DFT results

* cotunnite-type calcium hydride: r2SCAN formation energy per atom -0.67 eV per atom [expt.: formation enthalpy -0.6433 eV/atom (298 K)]
* CuMg4As3 [P-6m2]: LDA (remark: doubtful: it includes the strain energy of another functional's geometry) formation energy per atom -0.23 eV per atom
* GeSb2Se2Te2 [Imm2]: PBE formation energy per atom -0.08 eV per atom
* Sn5Ge6Si3 [R3m]: PET-OMat-S+D3(BJ) (machine-learned potential) formation energy per atom 0.08 eV per atom
* barium aluminum tantalate (Ba2AlTaO6) [Fm-3m]: r2SCAN formation energy per atom -3.30 eV per atom
* HfVSi2 [Pmmm]: optB88-vdW formation energy per atom -0.24 eV per atom
* Ti4Al2CP [P-3m1]: PBEsol formation energy per atom -0.71 eV per atom
* HfZrN2 [P4/mmm]: PBE formation energy per atom -1.75 eV per atom
* Sb2MnFeO6 [R3]: revPBE (remark: not the ground state; doubtful: it includes the strain energy of another functional's geometry) formation energy per atom -1.16 eV per atom
* SnC7 [R3]: PBE formation energy per atom 1.43 eV per atom
* MoAg [Cmmm]: rSCAN (remark: doubtful: it includes the strain energy of another functional's geometry) formation energy per atom 0.53 eV per atom
* BaPbNb2O6 [P4/mmm]: PBEsol formation energy per atom -2.51 eV per atom
* ScInO3 [R3c]: LDA (remark: doubtful: it includes the strain energy of another functional's geometry) formation energy per atom -2.83 eV per atom
* CuCo2Ni [I4/mmm]: PBE formation energy per atom 0.10 eV per atom
* Ni6Sn2BiSb [Pmm2]: MACE-MPA-0 (machine-learned potential) formation energy per atom -0.10 eV per atom
* SnSSe, two-dimensional structure: PBE formation energy per atom -0.31 eV per atom
* HfTiGe2O8 [C222]: PBEsol formation energy per atom -2.46 eV per atom
* MoCu [R-3m]: PBEsol formation energy per atom 0.34 eV per atom
* Hf2GeSiO8 [Cmm2]: PBEsol formation energy per atom -2.82 eV per atom
* antifluorite magnesium germanide: LDA formation energy per atom -0.31 eV per atom [expt.: formation enthalpy -120 kJ/mol (most negative of the published measurements)]
* Zn2Cd3Sn3O8 [C2]: SevenNet-0+D3(BJ) (machine-learned potential) formation energy per atom -1.19 eV per atom
* Gd2SeS [R-3m]: r2SCAN (remark: doubtful: it includes the strain energy of another functional's geometry) formation energy per atom -2.14 eV per atom
* CuNiMn4O8 [F-43m]: PBEsol formation energy per atom -1.49 eV per atom
* TiNiSi4 [F222]: PW91 (remark: doubtful: it includes the strain energy of another functional's geometry) formation energy per atom -0.16 eV per atom